{"formula": "Ga2AlAsSe3", "sg": "Cm", "xc": "PBEsol", "volume per atom [Å³ per atom]": 24}
{"formula": "Pd4P", "sg": "I41/a", "xc": "r2SCAN", "volume per atom [Å³ per atom]": 15}
{"formula": "Ag5Se", "sg": "P-62m", "xc": "r2SCAN", "volume per atom [Å³ per atom]": 18}
{"formula": "CoNi3", "sg": "Imm2", "xc": "MEAM (force field)", "volume per atom [Å³ per atom]": 11}
{"formula": "NdTeCl", "sg": "P4/nmm", "xc": "SCAN+rVV10", "volume per atom [Å³ per atom]": 27}
{"formula": "SrVO3", "sg": "P21/m", "xc": "PBEsol", "volume per atom [Å³ per atom]": 15, "experiment": "SrVO3 (Pm-3m): volume = 11.35 Å³/atom (diffraction)"}
{"formula": "DyAl2Si2", "sg": "P-3m1", "xc": "r2SCAN", "remark": "not the ground state", "volume per atom [Å³ per atom]": 20, "experiment": "volume = 19.93 Å³/atom (diffraction)"}
{"formula": "FePtNi6", "sg": "P-6m2", "xc": "PET-OMat-S (machine-learned potential)", "volume per atom [Å³ per atom]": 12}
{"formula": "Sr2PtAl", "sg": "R3m", "xc": "MACE-MPA-0 (machine-learned potential)", "volume per atom [Å³ per atom]": 34}
{"formula": "ScClI2", "sg": "C2/m", "xc": "HSE06+D3", "volume per atom [Å³ per atom]": 37}
{"formula": "SrCo2Ga5", "sg": "Immm", "xc": "r2SCAN", "volume per atom [Å³ per atom]": 17}
{"formula": "SrCa3Si2", "sg": "Pmc21", "xc": "HSE06", "volume per atom [Å³ per atom]": 29}
{"formula": "LaYRuPd", "sg": "F-43m", "xc": "MACE-MPA-0 (machine-learned potential)", "volume per atom [Å³ per atom]": 22}
{"formula": "Sc2SbSe", "sg": "P-6m2", "xc": "PET-OMat-S (machine-learned potential)", "volume per atom [Å³ per atom]": 24}
{"formula": "Co3NiAg2Al6", "sg": "I4mm", "xc": "r2SCAN", "volume per atom [Å³ per atom]": 13}
{"formula": "KTlInTiCl6", "sg": "R3", "xc": "r2SCAN", "volume per atom [Å³ per atom]": 30}